Simulation summary

Calculations on SnCeO4 in P4/mmm, no. 123 (-4.5% biaxial strain in the (001) plane) with r2SCAN meta-GGA (remark: without LO-TO splitting) yield a highest-frequency Γ mode without LO–TO splitting of 647 1/cm.
In experiments on CClN (Pmmn) at ambient pressure, the highest zone-centre phonon is 2210 cm⁻¹ (polycrystal, 78 K, Raman). Calculations on CClN in Pmmn, no. 59 (at 1.5 GPa) with r2SCAN+D3(BJ) (remark: without LO-TO splitting) yield a highest-frequency Γ mode without LO–TO splitting of 2272 1/cm.
Calculations on ordered Sc0.75Al0.25N in I4/mmm, no. 139 (at 10 GPa) with GGA-PBEsol (remark: without LO-TO splitting) yield a highest-frequency Γ mode without LO–TO splitting of 629 1/cm.
Calculations on Ga2GeS in R-3m with PET-OMat-S (machine-learned potential) (remark: without LO-TO splitting) yield a highest-frequency Γ mode without LO–TO splitting of 163 1/cm.
Calculations on GaZn2Mo in P4/mmm, no. 123 with vdW-DF2 (remark: without LO-TO splitting) yield a highest-frequency Γ mode without LO–TO splitting of 201 1/cm.
With GGA-PBEsol, we obtain for AlNb2ZrC2 in P6_3/mmc, no. 194 (remark: without LO-TO splitting) a highest-frequency Γ mode without LO–TO splitting of 639 1/cm.
Calculations on BSb in P4_2/mnm, no. 136 with GGA-PBEsol (remark: without LO-TO splitting) yield a highest-frequency Γ mode without LO–TO splitting of 662 1/cm.
With GGA-PBEsol, we obtain for AlCo2Ge2 in P-3m1, no. 164 (-2% biaxial strain in the (0001) plane) (remark: without LO-TO splitting) a highest-frequency Γ mode without LO–TO splitting of 386 1/cm.
With PET-OMat-S (machine-learned potential), we obtain for NiCu2Ir2 in R-3m, no. 166 (on the lattice of Ir2Cu2Pd) (remark: without LO-TO splitting) a highest-frequency Γ mode without LO–TO splitting of 223 1/cm.
With r2SCAN meta-GGA, we obtain for Fe2Pb2OS2F2 in I4/mmm, no. 139 (remark: doubtful: the run may have ended in a false, metastable or unconverged electronic or spin state; without LO-TO splitting) a highest-frequency Γ mode without LO–TO splitting of 527 1/cm.
With GGA-PBEsol, we obtain for GaB2P3 in P3m1, no. 156 (at 8 GPa) (remark: without LO-TO splitting) a highest-frequency Γ mode without LO–TO splitting of 780 1/cm.
Calculations on NbSe2IBr in P-1 with rVV10 (remark: without LO-TO splitting) yield a highest-frequency Γ mode without LO–TO splitting of 316 1/cm.
Experimentally, SiSe2 (bulk chain structure of edge-sharing tetrahedra, Ibam) at ambient pressure has a highest zone-centre phonon of 515 cm⁻¹ (Raman). With GGA-PBEsol, we obtain for SiSe2 in I-42d, no. 122 (at 3 GPa) (remark: without LO-TO splitting) a highest-frequency Γ mode without LO–TO splitting of 453 1/cm.
With GGA-PBEsol, we obtain for WAg2Cu in Pmmm (remark: without LO-TO splitting) a highest-frequency Γ mode without LO–TO splitting of 194 1/cm.
Calculations on In2SnF4 in I4/mmm (on the lattice of In2PbF4) with DFT-LDA (remark: without LO-TO splitting) yield a highest-frequency Γ mode without LO–TO splitting of 334 1/cm.
With PET-MAD-S 1.6 (machine-learned potential), we obtain for beta-Ta2N (remark: without LO-TO splitting) a highest-frequency Γ mode without LO–TO splitting of 574 1/cm.
Calculations on InTlS2 in R3m, no. 160 with r2SCAN meta-GGA (remark: without LO-TO splitting) yield a highest-frequency Γ mode without LO–TO splitting of 277 1/cm.
With GGA-PBEsol, we obtain for SnCdCa2N in P4/mmm, no. 123 (remark: without LO-TO splitting) a highest-frequency Γ mode without LO–TO splitting of 385 1/cm.
Calculations on CsTiO6Cl in P312 (-1.2% biaxial strain in the (0001) plane) with GGA-PBEsol (remark: without LO-TO splitting) yield a highest-frequency Γ mode without LO–TO splitting of 758 1/cm.
Calculations on IrRbS2 in R3m, no. 160 with PET-OMat-S (machine-learned potential) (remark: without LO-TO splitting) yield a highest-frequency Γ mode without LO–TO splitting of 333 1/cm.
With r2SCAN+D3(BJ), we obtain for Ba2P2O7 in C2/m (on the lattice of Sr2P2O7) (remark: without LO-TO splitting) a highest-frequency Γ mode without LO–TO splitting of 1144 1/cm.
With r2SCAN meta-GGA, we obtain for TaB2 in Pmmn, no. 59 (remark: without LO-TO splitting) a highest-frequency Γ mode without LO–TO splitting of 725 1/cm.
With GGA-PBEsol, we obtain for NiMoF6 in R-3 (remark: without LO-TO splitting) a highest-frequency Γ mode without LO–TO splitting of 561 1/cm.
With GGA-PBEsol, we obtain for CuRhMg4 in I422, no. 97 (+2.25% shear strain between [110] and [001]) (remark: without LO-TO splitting) a highest-frequency Γ mode without LO–TO splitting of 291 1/cm.
Calculations on Ga7Hg in Fm-3m, no. 225 with GGA-PBEsol (remark: without LO-TO splitting) yield a highest-frequency Γ mode without LO–TO splitting of 152 1/cm.
Calculations on orthorhombic Cu2GeSe3 (+1% biaxial strain in the (001) plane) with GGA-PBEsol (remark: without LO-TO splitting) yield a highest-frequency Γ mode without LO–TO splitting of 259 1/cm.
Calculations on CoMo in P4/mmm, no. 123 (+2% biaxial strain in the (001) plane, other dimensions held) with PET-OMat-S (machine-learned potential) (remark: without LO-TO splitting) yield a highest-frequency Γ mode without LO–TO splitting of 202 1/cm.
With r2SCAN meta-GGA, we obtain for ordered Sn0.8Ge0.2Te in I4, no. 79 (remark: without LO-TO splitting) a highest-frequency Γ mode without LO–TO splitting of 146 1/cm.
Calculations on PbCoRuO6 in P312, no. 149 (at 6 GPa) with GGA-PBEsol (remark: doubtful; without LO-TO splitting) yield a highest-frequency Γ mode without LO–TO splitting of 668 1/cm.
Calculations on FeSi-type AlPt (+3.6% uniaxial strain along [111], other dimensions held) with MEAM (force field) (remark: without LO-TO splitting) yield a highest-frequency Γ mode without LO–TO splitting of 417 1/cm.
When unstrained CdO (rocksalt, Fm-3m) is measured, the highest zone-centre phonon is 262 cm⁻¹ (infrared measurements). Calculations on wurtzite CdO (+2% uniaxial strain along [1-100]) with SOGGA (remark: without LO-TO splitting) yield a highest-frequency Γ mode without LO–TO splitting of 417 1/cm.
As measured, Si0.5Ge0.5 (diamond-type random alloy, Fd-3m) has a highest zone-centre phonon of 490 cm⁻¹ (film, 300 K, Raman scattering). With r2SCAN meta-GGA, we obtain for ordered Si0.5Ge0.5 in P6_3mc, no. 186 (remark: without LO-TO splitting) a highest-frequency Γ mode without LO–TO splitting of 415 1/cm.